Formula; Space group; Method; V/N [Å³/atom]; experiment
PdYAs2; P4/nmm; DFT-PBEsol; 19; -
Ca5SrS6; C2/m; PET-MAD-S 1.6+D3(BJ) (machine-learned potential); 24; -
Si; Ia-3; DFT-PBEsol; 18; volume 18.26 Å³/atom (diffraction)
Nb2Y2C3; C2/m; DFT-PBEsol; 15; -
ZrO2; Pnma; vdW-DF-cx; 14; ZrO2 (P21/c): volume 11.74 Å³/atom (diffraction)
Pt2Au; I4/mmm; EAM (force field); 16; -
V2Sc2O7; C2/m; DFT-HSE06; 13; -
BaMnAlIn2; P4/mmm; DFT-HSE06; 24; -
La3NPSb; P2_1/m; SevenNet-l3i5 (machine-learned potential); 31; -
Al3Mn3Si2Ge; Fmm2; DFT-PBEsol; 12; -
Co2V2O7; C2/m; DFT-PBEsol; 11; Co2V2O7 (P21/c): volume 11.71 Å³/atom (diffraction)
AlAu; P4/nmm; DFT-r2SCAN; 17; -
Au2Y2Mg3; Cmmm; DFT-PBEsol; 23; -
AlIrO4; Cmmm; DFT-r2SCAN; 10; -
Ca2Sb2O7; Imma; DFT-r2SCAN; 13; Ca2Sb2O7 (Fd-3m): volume 12.27 Å³/atom (diffraction)
Mo3TaSe2S4Te2; Cm; rVV10; 22; -